Calculated properties

When Ca₃Ta₄O₁₃ in R3m is calculated with HSE06 hybrid DFT, the calculated electronic band gap is 4.6 eV.
We ran r2SCANh on Rb₂ZnBr₄ in P2₁/m and found that its calculated electronic band gap is 5.0 eV.
When MgHg₂CdGe₂Si₂P₈ in P4̄ is calculated with G0W0 with spin-orbit coupling, the calculated electronic band gap is 1.9 eV.
When Ra₂VO₂N₂H in Pnma is calculated with r2SCAN+D4, the calculated electronic band gap is 3.4 eV.
When Co8Ge in Pmmn is calculated with r2SCAN meta-GGA, the calculated electronic band gap is 0.0 eV.
When BaNiC₂ in P4/mmm is calculated with r2SCAN meta-GGA, the calculated electronic band gap is 0.0 eV.
We ran HSE06 hybrid DFT on HfTiO₄ in I4₁/amd and found that its calculated electronic band gap is 5.3 eV. Experiment gives HfTiO4 (orthorhombic, Pbcn) an optical gap of 3.42 eV (film, as deposited, indirect allowed transition, XPS Hf:Ti 0.48:0.52, optical absorption).
When wurtzite GaSb is calculated with QSGW, the calculated electronic band gap is 1.0 eV. In experiments on GaSb (P63mc), the band gap is 0.84 eV (nanostructure, monochromated valence EELS onset).
When YAgO₂ in R3̄m is calculated with r2SCAN meta-GGA, the calculated electronic band gap is 2.9 eV.
We ran HSE06 hybrid DFT on Ag₂CdSiTe₃Se in Cm and found that its calculated electronic band gap is 1.1 eV.
When ScOI in P6cc is calculated with HSE06 hybrid DFT, the calculated electronic band gap is 4.1 eV.
We ran HSE06 hybrid DFT on SrGa₂Te₄ in I422 and found that its calculated electronic band gap is 0.9 eV. Measurements on SrGa2Te4 (I4/mcm) find a band gap of 0.93 eV (powder, 295 K, diffuse reflectance).
We ran r2SCAN meta-GGA on Sr₄CaO₅ in R3̄m and found that its calculated electronic band gap is 3.8 eV.
We ran r2SCAN meta-GGA on SrTi₃O₇ in Cm and found that its calculated electronic band gap is 2.6 eV.
We ran G0W0 with spin-orbit coupling on Cd₂RuCl₆ in C2/m and found that its calculated electronic band gap is 3.1 eV.
We ran HSE06+D3 on InSe in R3m and found that its calculated electronic band gap is 1.1 eV. In the lab, it shows a band gap of 1.29 eV (γ).
We ran r2SCAN+U+rVV10 on CoCl₂ in P4₂/nmc and found that its calculated electronic band gap is 3.2 eV. When CoCl2 (R-3m) is measured, the optical gap is 3.35 eV (single crystal, charge-transfer absorption edge).
When SrSiO3 in Cmcm is calculated with HSE06 hybrid DFT, the calculated electronic band gap is 6.4 eV.
We ran HSE06 hybrid DFT on Fe₃(BO₃)₂ in Pnnm and found that its calculated electronic band gap is 3.1 eV.
We ran HSE06 hybrid DFT on Sc₃IrO₇ in C222₁ and found that its calculated electronic band gap is 1.6 eV.
When Mg₄PoSe₃ in Pmn2₁ is calculated with r2SCAN+rVV10, the calculated electronic band gap is 2.6 eV.
We ran HSE06 hybrid DFT on CsNaF2 in Pnma and found that its calculated electronic band gap is 8.0 eV.
When Ca3V12O29(BO3) in P1 is calculated with HSE06 hybrid DFT, the calculated electronic band gap is 1.9 eV.
We ran HSE06 hybrid DFT on Cu₂WMoO₈ in P1 and found that its calculated electronic band gap is 3.5 eV.